Calculated properties

Compound  Space group  Case  Functional  Remark  Result  experimental value
wolframite-type ScNbO₄  P2/c  substitutional Te impurity at the Nb site (Te(Nb)), substituted fraction x = 1/4  DD-r²SCANH  doubtful: a hybrid seldom loses a moment, so this one has probably kept a false state from its start  calculated widest gap near the Fermi level 3.534 eV; calculated gap between filled and empty levels 0.000 eV; net spin moment of the cell 0.000 μB; largest spin moment on one atom 0.000 μB  undoped ScNbO4 (monoclinic wolframite-type, P2/c): band gap = 4.8 eV (powder, UV-vis diffuse reflectance)
Zr₅Sb₄  P6₃/mcm  -  SCAN  -  density of states within about 0.4 eV of the Fermi level 0.570 states/eV per atom  -
CrIr₂  P-62m  -  PET-OMat-S (machine-learned potential)  without LO-TO splitting  highest zone-center phonon 323 cm-1  -
HfNAt  -  freestanding sheet  SOGGA  -  ionization potential 5.03 eV  -
BaSe₂S(100) surface  P-42₁m  3.5 Å slab  HSE03  -  electron affinity 3.18 eV  -
Mo₂NbVSe₈  Pmm2  -  rVV10  -  energy of mixing from MoVSe4 and MoNbSe4 in the Pmma structure 1.676 meV/atom; Poisson's ratio (Hill average) 0.277  -
Zr₂NbTi₃Ge₂Si  Amm2  -  DFT-PBEsol  -  formation energy -0.80 eV/atom  -
CsVS₂O₈  P-3  neutral S interstitial (Sᵢ), supercell of 36 atoms  DFT-PBEsol  -  net spin moment of the cell 6 μB; largest spin moment on one atom 1.668 μB  -
ordered AlP₀.₄As₀.₄Sb₀.₂  Cm  -  HSE12s  -  calculated smallest direct gap 1.589 eV  -
Rb₂TiF₅(010) surface  Immm  12.6 Å slab  DFT-HSE06  -  ionization potential 3.61 eV  -
CrPt5  Cmmm  (010) surface, 17.5 Å film  DFT-HSE06  -  calculated band gap 0.00 eV  -
RuB₂(100) surface  Pmmn  4.3 Å slab  WC  -  work function 4.98 eV  -
W₂RuIr₄Cu(11-20) surface  P3m1  5.5 Å slab  DFT-PBEsol  -  work function 4.75 eV  -
YRuSn2  Cmcm  (001) surface, 7.4 Å film  DFT-r2SCAN  -  mean distance to the nearest neighbour 2.739 Å; distance between the film's outermost nuclei 6.613 Å; shortest distance between two atoms 2.643 Å  -
Nb₆MoRu(100) surface  I4/mmm  11.3 Å slab  DFT-PBEsol  -  surface energy 2.67 J/m2  -
NbRuNiAl  F-43m  -  SG4  -  elastic constant C44 98.85 GPa; Poisson's ratio (Hill average) 0.415  -
Heusler ScNi₂Al  -  -  DFT-r2SCAN  -  lattice constant a 6.007 Å  a = 5.99 Å (MnCu2Al type)
BaPtAl₆  P4/mmm  neutral vacancy on the Al sublattice (V(Al)) (9-fold site), 32-atom cell, chemical potentials of the pure elements  mBEEF  doubtful: it includes the strain energy of another functional's geometry  formation energy 2.23 eV  -
Sr5Sn3  Fmmm  neutral H interstitial, 32-atom cell  DFT-r2SCAN  -  largest shift of a host atom 0.207 Å  -
AuCu₃Sn₄  P-3m1  neutral Cu-on-Au antisite defect (Cu(Au)), 48-atom cell, chemical potentials of the pure elements  r²SCAN+SOC  doubtful: it includes the strain energy of another functional's geometry  formation energy 0.49 eV  -
SrTe₃(100) surface  P-42₁m  15.5 Å slab  DFT-HSE06  -  calculated smallest direct gap 1.555 eV  -
B2 PdIn  -  substitutional Sn impurity at the Pd site (Sn(Pd)), substituted fraction x = 1/16  DFT-HSE06  -  density of states within about 0.4 eV of the Fermi level 0.265 states/eV per atom  -
KYbS₂  -  (11-20) slab, thickness ≈ 8 Å, Rb substituted for the outermost K  DFT-PBEsol  4f levels left out  density of states within about 0.2 eV of the Fermi level 3.119 states/eV per atom  -
CsAlTe₂(100) surface  I4/mcm  13.5 Å slab  DFT-HSE06  -  surface energy 0.15 J/m2  -
MoRuCoAl₉  R3  substitutional Fe impurity at the Co site (Fe(Co)), substituted fraction x = 1/4  DFT-r2SCAN  -  density of states within about 0.4 eV of the Fermi level 0.259 states/eV per atom; spin polarisation near the Fermi level -25.74 %; net spin moment of the cell 6.663 μB; largest spin moment on one atom 2.551 μB  -
Sn₂ZnO₃  Pmn2₁  -  DFT-HSE06  -  calculated widest gap near the Fermi level 1.612 eV; calculated gap between filled and empty levels 1.612 eV  -
Nb₆VPt  I4/mmm  -  r²SCAN+SOC  doubtful: it includes the strain energy of another functional's geometry  formation energy -0.18 eV/atom  -
MgAu6Ag  P-6m2  -  HSEsol  -  density of states within about 0.4 eV of the Fermi level 0.255 states/eV per atom  -
ordered Sc₂In₀.₅Ga₀.₅N(11-20) surface  P-6m2  4.8 Å slab  SevenNet-l3i5 (machine-learned potential)  -  surface energy 1.08 J/m2  -
Nb₅Se₄  I4/m  substitutional Zn impurity at the Nb site (Zn(Nb)) (7-fold site), substituted fraction x = 1/15  GFN1-xTB (tight binding)  -  density of states within about 0.4 eV of the Fermi level 1.560 states/eV per atom  -
SrMnPdAs₂(100) surface  I-4m2  6.2 Å slab  DFT-PBEsol  -  work function 3.90 eV  -
BeHg3Te4  Amm2  Bi substituting for Te (next to 1 Be and 3 Hg), 1 in 16  BEEF-vdW  doubtful: it includes the strain energy of another functional's geometry  substitution energy 1.16 eV  -